Calculated properties

MS2 run on Si2CGe (P3m1), neutral C antisite on the Ge site (site 1 of 2), calculated in a cell of 32 atoms finished: density of electronic states g(E) within roughly 0.4 eV on either side of the Fermi level = 0.172 states/eV per atom
SevenNet-l3i5 (machine-learned potential) run on hexagonal close-packed Na finished: cell volume per atom = 37 Å³ per atom; vs lab value: volume 37.81 Å³/atom (5 K, diffraction)
DFT-r2SCAN run on Sc6TaNbO14 (C2) finished: mean nearest-neighbour (NN) distance of tantalum for a coordination number of 6 = 1.961 angstrom, mean nearest-neighbour (NN) distance of niobium for a coordination number of 6 = 1.959 angstrom
SevenNet-l3i5+D3(BJ) (machine-learned potential) run on CdSnO3 (C2/m), neutral Sn antisite on the Cd site, 30-atom cell, chemical potentials of the pure elements finished: defect formation enthalpy ΔHf = -0.2 eV
HSE06@PBE run on alpha-GeSe, isolated sheet, number of layers: 1 finished: CBM depth below vacuum = 3.2 eV; vs lab value: GeSe (Pnma): electron affinity 4.27 eV (ionisation energy less the band gap)
PBEsol+D3(BJ) run on MgZnO2 (P4/mmm), (110) surface, 8.5 Å film finished: CBM depth below vacuum = 2.9 eV
DFT-r2SCAN run on cuprite (Cu2O), (111) slab, 4.8 Å slab finished: avg. NN distance rNN = 1.831 angstrom, distance between the top and bottom atomic planes of the slab = 3.892 angstrom, shortest nearest-neighbor distance = 1.809 angstrom
PBE+D3(BJ) run on ZrPbPBr (Pmn21), isolated sheet, number of layers: 1 finished: avg. NN distance rNN = 2.660 angstrom, thickness between the outermost atoms = 7.510 angstrom, lattice parameter along the a axis = 3.576 angstrom, lattice parameter b = 6.051 angstrom
DFT-PBE run on (11-20)-oriented Al3Sb2As surface (P3m1), 6.4 Å slab finished: CBM depth below vacuum = 4.9 eV
DFT-PBEsol run on (110)-oriented zinc-blende SiGe surface, H-passivated thin film, t = 9.8 Å finished: CBM depth below vacuum = 3.5 eV
PW91 run on Tl2BiSbTe4 (P-1), Cd substitutional on Tl, 1 out of 8 (remark: doubtful: it includes the strain energy of another functional's geometry) finished: substitution energy E_sub = 0.8 eV
r²SCAN+D4 run on beta-Si3N4 (P63/m), (0001) surface, 5.8 Å film finished: ionisation energy = 6.4 eV